Crystal & Space group & System & Theory & Remark & Conduction-band effective mass [mₑ] & experiment \\
\hline
CdGaGeInN4 & I-4 & uniaxially strained by -3% along [100] & DFT-HSE06 & - & 0.15 & - \\
AgN4NaTa2 & P1 & - & DFT-PBEsol & - & 0.54 & - \\
Cl6CsIrZn & P312 & - & HLE17 & doubtful & 5.24 & - \\
silicon (Si) & C2/m & biaxial ε∥ = +3.6%, (010) plane & rMS-RPBEl & doubtful & 0.29 & unstrained Si (Fd-3m): electron mass 0.26 mₑ (a conductivity mass) \\
aluminum titanate (Al2TiO5) & Pnnm & - & MS2 & - & 2.13 & - \\
ordered Cd0.25Hg0.75S & P-43m & constrained to the MgHg3S4 lattice & HISS & - & 0.11 & - \\
F6TaTl & R-3m & - & DFT-PBEsol & doubtful & 4.74 & - \\
C10H22Cl4Se2Sn & C2/c & - & rVV10 & doubtful & 7.36 & - \\
ScAg3As2O8 & C2/m & +1.6% biaxial strain in the (100) plane & MS2 & - & 0.37 & - \\
Bi2O6Pb & P-31m & - & WC & doubtful: the gap is so narrow that the bands may be inverted & 0.42 & - \\
F2Na4SrTe2 & P4/mmm & - & DFT (LDA) & - & 0.35 & - \\
S4Se2Sn2Zr & Cm & uniaxially strained by +2.4% along [010] & LAK & - & 0.78 & - \\
C10H10Br6IN2P & C2/m & - & r2SCAN+D3(BJ) & - & 0.79 & - \\
Ga3B2As4Sb & Cm & - & BEEF-vdW & doubtful & 0.22 & - \\
C10H6B2F4N4 & C2/m & under 4 GPa pressure & HISS & - & 3.17 & - \\
As2KTlZn2 & P-3m1 & - & DFT-r2SCAN & - & 0.33 & - \\